Crystal  Symmetry  System  Theory  Remark  Result  measured
Bi1 Sb1 Te3  R3m, #160  atomically thin sheet, N = 2 layers  HSE06  -  calculated band-gap energy 0.70 eV  -
S4 Ta3  C2/m, #12  -  PBE  -  mean S–neighbor distance (4 nearest neighbors) 2.525 Å  -
ordered Ta₀.₅Nb₀.₅N(112̄0) slab  P6̄m2, #187  film 4.4 angstroms in thickness  LDA  -  average nearest-neighbour interatomic distance 2.084 Å; distance between the top and bottom atomic planes of the slab 2.759 Å; minimum nearest-neighbour distance 2.031 Å  -
Ga1 In1 N1 Sb1  Cm, #8  atomically thin sheet, N = 2 layers  rVV10  doubtful  cleaving energy 0.56 J/m²  -
Co1 Fe1 Te2(1 0 0) slab  Imm2, #44  film 9.8 angstroms in thickness  PBEsol  -  surface energy 0.82 J/m²  -
Zr2TiN3  P-3m1  W substituting for Ti, 1 in 4  WC  -  DOS within ~0.4 eV of E_F 0.371 states/eV per atom  -
ZnCd3S4  Cm  neutral Zn-on-Cd antisite (site 1 of 3), 32-atom cell  r2SCAN  -  mean outward NN displacement Δr around the defect -0.155 Å; max. displacement of host atoms 0.190 Å  -
MgAl2H8  -  neutral Al vacancy in a sheet, 44-atom cell, from the pure elements  PBE+D3(BJ)  doubtful: it includes the strain energy of another functional's geometry  E_form 6.31 eV  -
In1 O3 Ti1  R3c, #161  -  AM05  -  DOS within ~0.4 eV of E_F 0.414 states/eV per atom  -
ordered In₀.₆Al₀.₄P(112̄0) slab  R3m, #160  film 6.1 angstroms in thickness  PBEsol  -  electron affinity 4.77 eV  -
ordered W₀.₅Mo₀.₅O₃  Pm, #6  -  rVV10  -  shear modulus (VRH average) 48.61 GPa; modulus of elasticity (Hill average) 116.7 GPa  -
vacancy-ordered double perovskite cesium hexaiodoplatinate  -  -  SevenNet-0+D3(BJ) (machine-learned potential)  -  V/N 40.3 A^3/atom  volume 40.73 Å³/atom (diffraction)
Ga2 Li1 Pd1  Fm3̄m, #225  Pb on the Ga site, 1 of 16 replaced  PBE  -  lattice parameter along the a axis 6.252 Å; mean distance between the dopant and its 8 nearest neighbours 2.820 Å; volume change per atom 3.034 %  -
Cu2 N3 P1 Rb2 Ti2  Fmm2, #42  -  rev-vdW-DF2+U  doubtful: it includes the strain energy of another functional's geometry  alloy formation enthalpy from the P4̄m2 parent compounds RbCuTiN₂ and RbCuTiP₂ -10.21 meV per atom  -
YAlO3  R-3c  (11-20) surface, 8.0 Å film  PBE0@PBE  -  calculated E_g (direct) 6.274 eV  -
niobium diarsenide  C2/m, #12  neutral B at an interstitial site, 36-atom host supercell, Nb-rich regime  PET-OMAD-S+D3(BJ) (machine-learned potential)  -  E_form 1.68 eV  -
nitratine (NaNO3)  R-3c  Hg substituting for Na, 1 in 8  r2SCAN  doubtful  substitution energy E_sub 4.64 eV  -
Hf1 Nb1 S4  P3̄m1, #164  Ta on the Nb site, 1 of 4 replaced  PBE+D3(BJ)  -  lattice parameter along the a axis 3.470 Å; unit-cell parameter c 11.48 Å; mean distance between the dopant and its 6 nearest neighbours 2.484 Å; volume change per atom 0.195 %  -
Mg1 Te3 Zn2(112̄0) slab  P3m1, #156  film 4.4 angstroms in thickness  LDA  -  ionization energy 5.80 eV  -
GeSi5  P2/m  Al substituting for Ge, 1 in 4  PBEsol  -  lattice parameter along the a axis 6.707 Å; b lattice parameter 3.858 Å; mean distance between the dopant and its 4 nearest neighbours 2.424 Å; volume change per atom 0.464 %  -
Al1 As3 Ga2(112̄0) slab  P3m1, #156  film 8.1 angstroms in thickness  SCAN  -  ionization energy 5.35 eV  -
YScN2  P4/mmm  (110) surface, 7.0 Å film  HSE06  -  calculated E_g (direct) 1.101 eV  -
fcc ruthenium metal(1 1 1) slab  -  film 15.2 angstroms in thickness  CHGNet 0.3.0 (machine-learned potential)  -  surface energy 1.63 J/m²  -
HfO2  Pbca  (001) surface, 10.1 Å film  PBEsol  -  electron affinity 3.94 eV  HfO2 (phase not stated): electron affinity 2.5 eV